Simulation summary

| Crystal | Space group | System | experiment | Theory | Theoretical bandgap energy [eV] |
|---|---|---|---|---|---|
| zinc-blende aluminium arsenide | F-43m, No. 216 | - | band gap 2.16 eV (approximate) | HSE06 | 2.12 |
| wurtzite MgTe | P63mc | +2.4% uniaxial strain along [0001], other dimensions held | unstrained MgTe (β, wurtzite, P63mc): band gap 3.49 eV (direct) | GW (G₀W₀@PBEsol) | 3.34 |
| GaAl2P3 | Cc, No. 9 | ε_biax = +3.6% in the (010) plane, all other strains zero | - | PBE | 1.61 |
| zinc-blende aluminum monophosphide | F-43m, No. 216 | - | band gap 2.45 eV (300 K, indirect) | PBE0 | 3.05 |
| La3ReO8 | Cmcm, No. 63 | sheared by +3.38% between the [010] and [100] axes | - | HSE06@PBE | 3.40 |
| Ag2In2SeS3 | C2 | - | - | PBEsol | 0.17 |
| Cd4SnSiO8 | I-4, No. 82 | -1.5% strain applied along the [001] axis | - | HSE06@PBE | 2.47 |
| AgNbS3 | R3c, No. 161 | - | - | HSE06@PBE | 1.09 |
| NaLiTe2 | P63/mmc, No. 194 | at a pressure of 1.5 GPa | - | HSE06 | 0.50 |
| Tl2As2SnS6 | P-3, No. 147 | - | band gap 1.68 eV (powder, diffuse reflectance) | PBE | 0.98 |
| α-LiAlO2 | R-3m | +1.5% biaxial strain in the (0001) plane, other dimensions held | - | PBE+D4 | 5.97 |
| B2 AlRu | - | - | band gap 0 eV (metallic, no gap) | vdW-DF-cx | 0.00 |
| Zr3CN2 | Immm, No. 71 | -2% strain applied along the [001] axis | - | PBE | 0.00 |
| In5AlN6 | Cm | at 2.5 GPa | - | PBE+D4 | 0.27 |
| HfO2 | P42/nmc | - | HfO2 (phase not stated): band gap 5.5 eV | GW (G₀W₀@PBE) | 6.33 |
| InGa3TeSe3 | P3m1, No. 156 | +2% strain applied along the [11-20] axis | - | PBE | 0.00 |